At the DFT (PBEsol) level, SrGaSnH (space group P3m1) shows an elastic Debye temperature θD of 296.7 K. At the DFT (PBEsol) level, CuSe2 (space group Pnnm) shows an elastic Debye temperature θD of 265.1 K. As measured, CuSe2 (Pa-3) has a Debye temperature of 250 K (calorimetric, low-temperature specific heat). According to DFT (PBEsol), rhombohedral TaMoN (tantalum molybdenum nitride) (space group R3m) has an elastic Debye temperature θD of 368.9 K. At the DFT (PBEsol) level, MoP (space group P-6m2) shows an elastic Debye temperature θD of 604.0 K. Experimentally, MoP (P-6m2) has a Debye temperature of 573 K (hexagonal WC-type, single crystal, calorimetric, specific heat).